γ-MnO2 in C2/m
functional: MS0
remark: not the ground state
net spin moment: 1.0 μB/atom

TiCoAl in P6_3/mmc, zinc-for-aluminum substitution (site 1 of 2), substitution level 1/12
functional: r2SCAN+rVV10
remark: doubtful: the average over energy may be far from the value at the Fermi level itself, and can even change the other way
D(E) averaged from about 0.4 eV below to about 0.4 eV above EF: 0.365 states/eV per atom

LaNiP in P6_3/mmc, palladium-for-nickel substitution, substitution level 1/12
functional: r2SCAN
substitution energy: -0.4 eV

HfZr2S3Se3 in Cm, freestanding sheet, 1 monolayer
functional: HSE06+D3(BJ)
calculated bandgap energy: 1.5 eV

MgCr6P4 in P-6m2
functional: LDA
D(E) averaged from about 0.4 eV below to about 0.4 eV above EF: 1.054 states/eV per atom
spin polarization near the Fermi level: -1.26 %
maximum spin magnetic moment on a single atom: 0.368 μB

CaCo2P2 in I4/mmm
functional: PBEsol
D(E) averaged from about 0.2 eV below to about 0.2 eV above EF: 0.569 states/eV per atom
spin polarization near the Fermi level: 29.13 %
maximum spin magnetic moment on a single atom: 0.515 μB
lab value: ordered moment 0.32 μB (collapsed tetragonal, powder, for Co, neutron diffraction)

MgBeSn2As4(100) surface in I-4, t_film = 8.7 Å
functional: r2SCAN
valence band maximum below the vacuum level: 4.7 eV

BaNCOI(001) surface in Pnma, t_film = 5.9 Å
functional: HSE12s
calculated bandgap energy: 5.3 eV

Mo4C3Si in Pmm2, gallium-for-silicon substitution, substitution level 1/4
functional: PBEsol
D(E) averaged from about 0.4 eV below to about 0.4 eV above EF: 0.400 states/eV per atom

KGeO6I(11-20) surface in P312, t_film = 7.6 Å
functional: HSE06
valence band maximum below the vacuum level: 7.7 eV

ScCoGe(10-10) surface in P-62m, t_film = 11.0 Å
functional: HSE12s
calculated bandgap energy: 0.0 eV

Cd4ZnTe5 in Cm
functional: bond-order (force field)
GH: 17.87 GPa
E_Hill: 46.68 GPa
Poisson's ratio (Voigt–Reuss–Hill average): 0.306
longitudinal sound velocity vl (polycrystalline): 3.302 km/s
aggregate shear-wave velocity VS: 1.744 km/s
Debye temperature from elastic constants: 181.7 K

PdAl, (110) film, about 10 Å thick
functional: PBEsol
lattice parameter a: 4.851 Å
unit-cell parameter b: 6.860 Å
mean NN distance: 2.517 Å
out-of-plane distance between the outermost atoms: 9.553 Å

Ag3PTe2S2 in Pc
functional: PBEsol
mean atomic volume: 25 Å³ per atom

Sc2Te3(10-11) surface in R-3c, t_film = 8.9 Å
functional: HISS
calculated bandgap energy: 1.9 eV

YCoRhB2C in I-4m2
functional: r2SCAN
ΔH_mix relative to YRh2B2C (I4/mmm) and YCo2B2C (I4/mmm): 4.103 meV/atom

Pt2NiZn in I4/mmm
functional: PBEsol+DMFT
largest screened d-shell local moment in the paramagnetic phase: 0.490 μB
largest equal-time local magnetic moment of any d shell: 1.038 μB
quasiparticle mass enhancement factor m*/mb: 1.970

Hf5Te4 in I4/m, Sc substituting for Hf (13-fold site), 1 in 15
functional: optPBE-vdW
remark: doubtful: it includes the strain energy of another functional's geometry
substitution energy: -0.7 eV

β-PbO, rhenium-for-lead substitution, substitution level 1/16
functional: PBEsol
remark: doubtful: the moment doesn't fit the electron count, so bands are partly filled on this k-mesh
total spin magnetic moment of the cell: 0.852 μB
maximum spin magnetic moment on a single atom: 0.425 μB

RbK5P2(11-20) surface in P3m1, t_film = 8.5 Å
functional: HISS
remark: doubtful: it includes the strain energy of another functional's geometry
surface energy: 0.3 J m-2

Hf2AlB6, (10-10) film, about 9 Å thick ({11-20} on the underlying hexagonal axes), with Nb for the outermost Hf
functional: WC+SOC
work function φ: 4.8 eV

Mg3Zn3Se5O in R32
functional: r2SCAN
remark: doubtful: the cell and its end members may not have kept one structure
ΔH_mix relative to MgZnO2 (P-6m2) and MgZnSe2 (P-6m2): 123.4 meV/atom

WIrRh in P21/m
functional: MACE-MPA-0 (machine-learned potential)
mean atomic volume: 15 Å³ per atom

ZrPdSi in Pnma
functional: optPBE-vdW
calculated HOMO-LUMO gap: 0.000 eV

Ta2AlC in R3m, neutral hydrogen interstitial defect, 28-atom supercell
functional: HSE06
D(E) averaged from about 0.4 eV below to about 0.4 eV above EF: 0.262 states/eV per atom

chalcopyrite CuInS2, iron-for-indium substitution, substitution level 1/8
functional: LC-ωPBE
calculated widest DOS gap near the Fermi level EF: 5.686 eV
calculated HOMO-LUMO gap: 5.686 eV
total spin magnetic moment of the cell: 5 μB
maximum spin magnetic moment on a single atom: 3.937 μB
lab value: undoped CuInS2 (chalcopyrite, I-42d): band gap 1.53 eV (single crystal, 300 K, spectroscopic ellipsometry)

Zr4V3N7 in R3m
functional: SOGGA11
remark: doubtful: it includes the strain energy of another functional's geometry
formation enthalpy: -1.4 eV/atom

Ag2RhCl6 in R-3, freestanding sheet, 1 monolayer
functional: BEEF-vdW
calculated bandgap energy: 0.0 eV

Li7NbO6 in R3, neutral interstitial niobium, 28-atom supercell
functional: revTPSS
total spin magnetic moment of the cell: 1 μB
maximum spin magnetic moment on a single atom: 0.729 μB

SrLaCuTe3 in P-1, neutral copper antisite on the lanthanum site, 36-atom simulation cell, with respect to the elemental phases
functional: HSE06
remark: doubtful: it includes the strain energy of another functional's geometry
formation energy E_f: 6.2 eV

LaZn2As2(11-20) surface in P-3m1, t_film = 8.5 Å
functional: PBEsol
D(E) averaged from about 0.2 eV below to about 0.2 eV above EF: 0.590 states/eV per atom

Co3Si in P6_3/mmc, cadmium-for-cobalt substitution, substitution level 1/18
functional: r2SCAN
lattice parameter a: 4.966 Å
cell parameter along the c axis: 3.961 Å
doped-site bond distance d_avg, averaged over the 12 nearest neighbours: 2.553 Å
ΔV_atom/V_atom: 4.012 %